formula  symmetry  case  theory  atomic volume [Å^3/atom]  experiment
strontium gold antimonide (Sr$_{2}$AuSb)  Fm$\bar{3}$m, No. 225  -  r2SCANh  30.7  -
Cu2CdGeSeS3  Cm  -  r²SCAN  20.6  -
bismuth indium gallium oxide (BiIn$_{28}$Ga$_{3}$O$_{48}$)  P$\bar{1}$, No. 2  spin-paired calculation  r²SCAN  12.9  -
calcite CaCO$_{3}$  -  -  r2SCAN+rVV10  12.1  volume = 12.26 Å³/atom (diffraction)
Ba$_{8}$SrAu$_{4}$RuO$_{16}$  Cm, No. 8  -  r²SCAN  17.4  -
Y$_{3}$As$_{2}$S  Immm, No. 71  -  r²SCAN  23.5  -
AgBi3  Imm2  -  r2SCAN+rVV10  28.8  -
scandium titanium oxide (Sc$_{3}$TiO)  Pm$\bar{3}$m, No. 221  -  r2SCAN+rVV10  17.8  -
strontium niobium oxide (Sr$_{3}$Nb$_{4}$O$_{12}$)  Im$\bar{3}$, No. 204  -  r²SCAN  13.4  -
Y$_{2}$Rh$_{2}$In intermetallic  Immm, No. 71  -  r²SCAN  21.3  -
LiNiPO4  Cmcm  -  r2SCAN+U  9.6  LiNiPO4 (Pnma): volume = 9.81 Å³/atom (diffraction)
Cr$_{2}$P$_{5}$O$_{16}$  P2/c, No. 13  -  r²SCAN  13.4  -